Computed values

Calculations on TiNbO4 [Cmmm] with RPBE yield a N(E) within ~0.2 eV of EF of 0.604 states/eV per atom.
Calculations on GeSc4Te7 [P-3m1] with rev-vdW-DF2 yield a volumetric mass density of 5.434 g/cm³, an average nearest-neighbor distance ⟨dNN⟩ of 2.888 Å, a cell length a of 4.130 Å, a c lattice constant of 23.70 Å and a mean distance d_avg of the 6 nearest atoms from the Sc site of 2.942 Å.
With DFT-PBEsol, we obtain for RhCu [Pm-3m] (remark: doubtful: it includes the strain energy of another functional's geometry) a formation enthalpy of 0.2 eV atom⁻¹.
With revPBE, we obtain for SrSi2 (strontium disilicide) [P-3m1] (same cell size and shape as CaSi2) a N(E) within ~0.2 eV of EF of 0.226 states/eV per atom and an average vF of 6.232 10⁵ m/s.
With DFT-PBE, we obtain for ordered Zr0.8Ti0.2O2 [R-3m] a theoretical lowest direct band-gap energy E_dir of 2.167 eV.
With DFT-PBEsol, we obtain for Y2BiO2 [I4/mmm] (under biaxial strain of +1.5% in the (001) plane) a cell volume per atom of 20 Å³/atom.
Calculations on AgCo2Ni [P4mm] with EAM (force field) yield a bulk elastic modulus of 138 GPa.
Calculations on a 2D form of NbWS2Se2 with r2SCAN+SOC yield a N(E) within ~0.2 eV of EF of 0.502 states/eV per atom.
With EAM (force field), we obtain for TaPt3 [Pmmn] (under biaxial strain of -2% in the (001) plane) a strain energy per atom of 7.435 meV per atom and a direction-averaged in-plane stress σip (positive for tension) of -3.651 GPa.
Calculations on Nb4VN5 [I4/mmm] with MACE-MPA-0 (machine-learned potential) yield a second-order elastic constant C44 of 54.54 GPa, a ν_VRH of 0.351, a polycrystalline longitudinal sound velocity of 7.095 km/s, a polycrystalline shear wave velocity of 3.396 km/s and an elastic Debye temperature θD of 517.4 K.
With SevenNet-0 (machine-learned potential), we obtain for GaN (gallium nitride) (7.5 GPa) a min. optical phonon freq. at Γ (imag. as negative) of 133.4 1/cm.
With PET-OMat-S (machine-learned potential), we obtain for ordered Ge0.125Si0.875 [R3m] (+1.5% uniaxial strain parallel to [0001]) a strain energy per atom of 2.345 meV per atom and a uniaxial stress σ (positive in tension) of 2.430 GPa.
Calculations on HfNbO4 [Pc] with PET-OMat-S (machine-learned potential) (remark: without LO-TO splitting) yield a highest phonon wavenumber at q = 0 (without LO–TO splitting) of 685 1/cm.
With WC, we obtain for HfVS4 [P21/m] a maximum spin magnetic moment on a single atom of 1.069 Bohr magnetons.
As measured, SiO2 (P42/mnm) has an optical gap of 8.75 eV (single crystal, 290 K, optical absorption threshold). With DFT-PBE, we obtain for SiO2 (silica) [Cm] a theoretical lowest direct band-gap energy E_dir of 5.519 eV.
Calculations on Cu2NiSn [Pmmn] (under biaxial strain of +3% in the (001) plane) with DFT-PBEsol yield a distance from nickel to the furthest atom in its first coordination sphere of 2.720 Å and a lattice strain perpendicular to the (001) planes of -3.279 %.